Formula & Symmetry & System & Functional & Remark & Result & experiment \\
\hline
trigonal Hg$_{4}$Cd$_{2}$S$_{5}$Se & P3m1, No. 156 & - & PET-OMat-S (machine-learned potential) & - & lowest optical phonon at the zone centre (negative if imaginary) 18.61 cm⁻¹ & - \\
tetragonal Li$_{2}$InNaRb$_{4}$Te$_{4}$ & I$\bar{4}$2m, No. 121 & - & DFT-HSE06 & - & mean electron mass 0.42 m_e & - \\
L10 FeNi & P4/mmm, No. 123 & +2.25% shear strain between [100] and [001] & rev-vdW-DF2+SOC & - & calculated band gap 0.00 eV & - \\
HfWO5 & Pm & +2% biaxial strain in the (001) plane, other dimensions held & WC & - & calculated smallest direct gap 1.666 eV & - \\
orthorhombic PbK$_{2}$As$_{2}$ & Ibam, No. 72 & - & DFT-HSE06 & - & calculated smallest direct gap 1.203 eV & - \\
rhombohedral Al$_{4}$CuNi$_{2}$ & R$\bar{3}$m, No. 166 & - & r²SCAN+rVV10 & - & density of states within about 0.2 eV of the Fermi level 0.452 states/eV per atom & - \\
hexagonal Al$_{2}$FeZr$_{6}$ & P$\bar{6}$2m, No. 189 & - & DFT-r2SCAN & - & lattice constant a 7.945 Å; lattice constant c 3.312 Å; density 6.027 g/cm³; mean distance to the nearest neighbour 2.778 Å & a = 7.921, c = 3.36 Å (diffraction) \\
A15 GaV$_{3}$ & - & spins ferromagnetic & DFT-PBEsol & - & density of states within about 0.2 eV of the Fermi level 1.829 states/eV per atom & - \\
trigonal Bi$_{3}$CuAuCo & P$\bar{3}$m1, No. 164 & at 6 GPa & DFT (LDA) & - & density of states within about 0.4 eV of the Fermi level 0.609 states/eV per atom & - \\
triclinic C$_{12}$H$_{12}$N$_{2}$Te$_{2}$ & P$\bar{1}$, No. 2 & at 6 GPa & r²SCAN+D3(BJ) & - & hole mass (harmonic mean over directions) 0.775 m_e & - \\
tetragonal ordered MgSe$_{0.5}$S$_{0.5}$ & P$\bar{4}$m2, No. 115 & -3% uniaxial strain along [100], other dimensions held & DFT (LDA) & - & mean electron mass 0.24 m_e & - \\
ZrTiSe4 & P2/m & -3% uniaxial strain along [010], other dimensions held & HSE06+D3(BJ) & - & density of states within about 0.2 eV of the Fermi level 0.080 states/eV per atom; energy relative to the unstrained cell 8.543 meV/atom; uniaxial stress, positive in tension -4.119 GPa & - \\
monoclinic ZrTe$_{3}$ & P2$_{1}$/m, No. 11 & - & rev-vdW-DF2 & - & volume 29.0 Å³/atom & volume = 28.95 Å³/atom (293 K, diffraction) \\
monoclinic C$_{10}$H$_{18}$ & P2$_{1}$/c, No. 14 & at 2 GPa & r²SCAN+D3(BJ) & doubtful & mean electron mass 1.73 m_e & - \\
Zr2NiS4 & Cm & -3% uniaxial strain along [010] & BEEF-vdW & - & energy relative to the unstrained cell 7.993 meV/atom; uniaxial stress, positive in tension -4.288 GPa & - \\
monoclinic C$_{16}$H$_{6}$F$_{4}$N$_{2}$O$_{2}$ & P2$_{1}$/c, No. 14 & - & rVV10 & - & volume 10.1 Å³/atom & volume = 10.29 Å³/atom (100 K, diffraction) \\